Crystal, Symmetry, Case, lab value, Method, Result
Mg8SeTe7, "R3m, no. 160", -, -, MACE-MPA-0 (machine-learned potential), compression modulus 38 GPa
Li5NI2, "Immm, no. 71", at the lattice parameters of Li5NBr2, -, TASK, directional harmonic mean hole mass ⟨1/mh*⟩⁻¹ 1.928 m₀
C4H9PO4Se, Pc, -, -, DFT (LDA), directional harmonic mean hole mass ⟨1/mh*⟩⁻¹ 1.502 m₀
AuAlSnSe4, "I-4, no. 82", -, -, DFT-PBEsol, elastic stiffness constant C13 29.78 GPa; elastic stiffness constant C33 51.66 GPa; elastic stiffness constant C44 22.95 GPa; polycrystalline Poisson's ratio ν (Hill average) 0.297; longitudinal acoustic velocity (polycrystalline average) 3.028 km/s; shear sound speed (polycrystalline) 1.627 km/s
Sc6Ni3Zn3BC2, "C2/m, no. 12", -, -, DFT-r2SCAN, average distance from the Ni site to its 2 nearest neighbors 1.851 Å
V4Re3, "I4/mmm, no. 139", -, -, DFT-r2SCAN, ρ 13.15 g/cc; mean nearest-neighbour (NN) spacing 2.600 Å; cell parameter a 3.015 Å; lattice parameter c 21.18 Å; mean radius of the first coordination shell around the rhenium site 2.761 Å
HfSeHBr, "R3m, no. 160", -, -, r²SCAN+D3(BJ), computed band gap 2.25 eV
chalcopyrite CdSnP2, -, -, "band gap = 1.17 eV (chalcopyrite, direct, lowest interband transition A)", DFT-HSE06, computed band gap 1.21 eV
MgInSnAs, P4mm, -, -, SevenNet-l3i5 (machine-learned potential), average volume per atom 26.3 Å^3/atom
SrMg2Ir4Si4, "I-42m, no. 121", under 7.5 GPa, -, DFT-r2SCAN, average volume per atom 17.1 Å^3/atom
CdPb3Se4, "I-42m, no. 121", -, -, MACE-MPA-0 (machine-learned potential), average volume per atom 38.0 Å^3/atom
monoclinic benzene (C6H6), "P2_1/c, no. 14", under 1 GPa, "C6H6 (P21/c) at ambient pressure: volume = 8.51 Å³/atom (296 K, diffraction)", r²SCAN+D3(BJ), average volume per atom 8.4 Å^3/atom